First-principles data

Within r²SCAN, Sr4SbAs3H4 [Cm] is found to have a D$_{calc}$ of 4.137 g/cm^3, an average distance from each atom to its closest neighbor of 1.980 Å, a lattice parameter along the a axis of 8.910 Å, a lattice constant b of 9.709 Å, a c of 7.438 Å and a cell angle beta (conventional cell) of 119.0 degrees.
Within LDA, Cu$_5$Al [Cmmm, No. 65] (remark: doubtful: it includes the strain energy of another functional's geometry) is found to have an E$_f$ of -0.13 eV per atom.
ZnCdGa$_4$O$_8$ [C2/m, No. 12] was studied in HISS, where its m$_e$* equals 0.28 mₑ.
NiCu$_2$Al [P4/mmm, No. 123] was studied in r²SCAN, where its average volume per atom equals 11.6 Å3/atom.
Within r²SCAN, NaCuC2 [P4/mmm] (+1% uniaxial strain along [100]) (remark: doubtful) is found to have a low-frequency dielectric constant of 6.5.
Ga$_2$TeS [P6$_3$mc, No. 186] (pressure: 1 GPa) was studied in HSE06+D3, where its average volume per atom equals 25.5 Å3/atom.
Sr$_2$AgAuNi$_2$Si$_4$ [C222, No. 21] was studied in HSEsol, where its average volume per atom equals 17.7 Å3/atom.
Hf3PbO8 [Immm] was studied in GGA-PBEsol, where its calculated min. direct gap equals 1.365 eV.
HfNb$_2$TaC$_4$ [P2/m, No. 10] was studied in GGA-PBEsol, where its average DOS within approximately ±0.2 eV of the Fermi level equals 0.335 states/eV per atom, its Hill-averaged shear modulus G$_H$ equals 215.3 GPa, its Young's modulus E in the Hill approximation equals 524.0 GPa, its ν (Hill average) equals 0.217, its longitudinal sound speed in the polycrystalline material equals 7.378 km/s and its aggregate shear-wave velocity V$_S$ equals 4.436 km/s.
SrMgZnGa$_2$ [I-4m2, No. 119] (pressure: 4 GPa) was studied in optB88-vdW, where its average volume per atom equals 20.6 Å3/atom.
Experiment gives unstrained ZnSe (F-43m) an electronic permittivity of 5.9 and a refractive index of 2.4 (mean value). zinc-blende ZnSe [F-43m] (-1.5% uniaxial strain along [001]) was studied in GGA-PBEsol (remark: doubtful), where its average electronic part of the relative permittivity equals 7.432 and its orientationally averaged refractive index in the long-wavelength limit equals 2.726.
Within HSE06, Ba$_2$ZnF$_6$ [P-3m1, No. 164] is found to have a calculated min. direct gap of 8.174 eV.